Computed values

In2CS (#122), uniaxial [110] strain of +1.5%
functional: r2SCAN
calculated lowest direct band-gap energy E_dir: 0.904 eV

HfWO5 (#12), uniaxially strained by +1% along [001], zero transverse strain
functional: HSE06@PBE
calculated lowest direct band-gap energy E_dir: 4.017 eV

C4S6 (#14), under biaxial strain of -3% in the (010) plane, other dimensions fixed
functional: HSE06+D3
calculated lowest direct band-gap energy E_dir: 2.449 eV
E_strain: 2.585 meV/atom
average of the two in-plane principal stresses (tension taken as positive): -0.610 GPa

C7H3ClN2O2 (P-1)
functional: DSH
calculated lowest direct band-gap energy E_dir: 5.608 eV

In5Ga2PSb6 (#160), (0001) in-plane biaxial strain of +2%
functional: r2SCANh
calculated lowest direct band-gap energy E_dir: 0.177 eV

hcp Ar (P63/mmc)
functional: rMGGAC
calculated lowest direct band-gap energy E_dir: 10.36 eV
experiment: Ar (Fm-3m): band gap = 14.2 eV (exciton series limit in absorption and reflection)

PbS2 (#186)
functional: HSE12s
calculated lowest direct band-gap energy E_dir: 0.956 eV
harmonic average of the effective mass of holes over crystal directions: 1.097 m0

TiSeO5 (#15)
functional: r2SCAN
calculated lowest direct band-gap energy E_dir: 2.689 eV

PbCO3 (#59), at the lattice parameters of BaCO3
functional: M08-HX
calculated lowest direct band-gap energy E_dir: 7.988 eV
experiment: unstrained PbCO3 (Pnma): band gap = 4.4 eV

C6Br4O6Ru2 (C2/m), at 4 GPa
functional: evGW0@r2SCAN
calculated lowest direct band-gap energy E_dir: 4.798 eV

WInO4 (#164), under biaxial strain of -3% in the (10-10) plane, other dimensions fixed
functional: optB88-vdW
calculated lowest direct band-gap energy E_dir: 3.730 eV

Zn2SO4 (P2/c)
functional: HSEsol
calculated lowest direct band-gap energy E_dir: 4.343 eV